Calculated properties

DFT (PBEsol) predicts that the Hf2CrN3(001) surface (space group Immm) (9.2 Å film) has a net magnetic moment μ of 0.48 μ_B/atom.
r2SCAN meta-GGA gives the Co5Pd(110) surface (space group P4/mmm) (3.6 Å film) a net magnetic moment μ of 1.64 μ_B/atom.
DFT (PBEsol) gives the (010) surface of CsVSSe2 (space group P-1) (19.7 Å film) a net magnetic moment μ of 0.04 μ_B/atom.
r2SCAN meta-GGA gives the Co2Pt3Cu(110) surface (space group P4/mmm) (7.6 Å film) a net magnetic moment μ of 0.84 μ_B/atom.
DFT (PBEsol) predicts that the PdNi6(11-20) surface (space group R-3m) (3.8 Å film) has a net magnetic moment μ of 0.70 μ_B/atom.
HSE12s gives the Cs2LiFeCl6(110) surface (space group Fm-3m) (10.6 Å film) (remark: not the ground state) a net magnetic moment μ of 0.50 μ_B/atom.
r2SCAN meta-GGA gives GdYNb2O8 (space group I-4m2) a net magnetic moment μ of 0.58 μ_B/atom.
DFT (PBEsol) gives the MnFe3Co(010) surface (space group Imm2) (5.2 Å film) a net magnetic moment μ of 2.44 μ_B/atom.
HSE03 gives the Rh4Ni3Ge(100) surface (space group I4/mmm) (7.6 Å film) a net magnetic moment μ of 0.68 μ_B/atom.
N12 predicts that Mn4NiPd5Cu2 (space group I4/mmm) has a net magnetic moment μ of 1.45 μ_B/atom.
HISS predicts that the (100) surface of FePd2Cu (space group I4/mmm) (7.8 Å film) (remark: doubtful: the cells may be in different spin or electronic states, so their differences needn't come from the stated change) has a net magnetic moment μ of 1.00 μ_B/atom.
DFT (PBEsol) gives a (10-10) thin film of Sc2Co3Al (about 9 Å thick (on the ordered crystal's own axes), with Fe for the outermost Co) a net magnetic moment μ of 0.27 μ_B/atom.
HSEsol predicts that USbSe (space group P4/nmm) has a net magnetic moment μ of 0.97 μ_B/atom. When it is measured, the saturation moment per atom is 0.56 μB (5 K, spontaneous moment from easy-axis magnetisation).
OFR2 gives SnTaVS6 (space group Cm) a net magnetic moment μ of 0.22 μ_B/atom.
PBEsol+U predicts that the fluorite NpO2(110) surface (5.6 Å film) has a net magnetic moment μ of 1.00 μ_B/atom.
r2SCAN meta-GGA gives the (101) surface of CaLaCo4P4 (space group P4/mmm) (7.1 Å film) a net magnetic moment μ of 0.00 μ_B/atom.
r2SCAN meta-GGA predicts that the Co6Ni3Cu(110) surface (space group Amm2) (7.6 Å film) has a net magnetic moment μ of 1.40 μ_B/atom.
vdW-DF predicts that the FeIr2Pd(11-20) surface (space group R-3m) (8.1 Å film) has a net magnetic moment μ of 0.66 μ_B/atom.
r2SCAN meta-GGA gives Rb2RuCl5Br (space group I4mm) a net magnetic moment μ of 0.22 μ_B/atom.
DFT-LDA predicts that the (10-11) surface of MnPt2Al4 (space group R-3m) (10.8 Å film) has a net magnetic moment μ of 0.27 μ_B/atom.
DFT-LDA gives the U2SbN2(101) surface (space group I4/mmm) (3.6 Å film) a net magnetic moment μ of 0.60 μ_B/atom.
rVV10 predicts that a sheet of MnC2O6 (space group R-3) (2 layers) has a net magnetic moment μ of 0.33 μ_B/atom.
DFT (PBEsol) gives the ScTa4Fe5(110) surface (space group P4/mmm) (6.4 Å film) a net magnetic moment μ of 0.00 μ_B/atom.
vdW-DF-C09 predicts that Ti2Cr2CuTe8 (space group Imm2) has a net magnetic moment μ of 0.44 μ_B/atom.